We ran r2SCAN+rVV10 on ZnGa2SnN4 (Pc) and found that its atomic volume is 12.3 Å³ per atom.
When Zr2N2Po (P42/nmc) is calculated with r²SCAN, the atomic volume is 20.3 Å³ per atom.
When Zn5Te4Se (I-4) is calculated with HSEsol, the atomic volume is 26.7 Å³ per atom.
When rhombohedral Sn8Ti13N7 (R-3m) is calculated with r²SCAN, the atomic volume is 14.9 Å³ per atom.
We ran r²SCAN on MoSi2O7 (Cc) and found that its atomic volume is 14.7 Å³ per atom.
When rhombohedral Sn24Pb2Cu27Sb4 (R-3m) is calculated with r²SCAN, the atomic volume is 19.4 Å³ per atom.
In the lab, ReTeS (F-43m) shows a volume of 21.11 Å³/atom (296 K, diffraction). We ran r²SCAN on ReTeS (F-43m) and found that its atomic volume is 21.7 Å³ per atom.
We ran r²SCAN on SrPoO3 (Pna21) and found that its atomic volume is 16.6 Å³ per atom.
When hexagonal Bi2PdBa6 (P-62m) is calculated with r2SCAN+rVV10, the atomic volume is 41.0 Å³ per atom.
When tetragonal Ga2Mn6B (I4/mmm) is calculated with r²SCAN, the atomic volume is 13.5 Å³ per atom.
We ran r²SCAN on orthorhombic Ga2Zr4CsSb2 (Cmmm) and found that its atomic volume is 25.1 Å³ per atom.
We ran r²SCAN on RbV18S4 (P4/mmm) and found that its atomic volume is 15.5 Å³ per atom.
We ran r2SCAN+rVV10 on Pd3Te2 (Cmcm) and found that its atomic volume is 19.5 Å³ per atom.
When monoclinic Be5Se7 (Cm) (non-spin-polarized) is calculated with r2SCAN+rVV10, the atomic volume is 19.1 Å³ per atom.
We ran r2SCAN+rVV10 on triclinic In2RbCsSb2Te2 (P-1) and found that its atomic volume is 39.9 Å³ per atom.
We ran r2SCAN+rVV10 on tetragonal Zn9Se8Cl2 (P4_2/nmc) and found that its atomic volume is 22.6 Å³ per atom.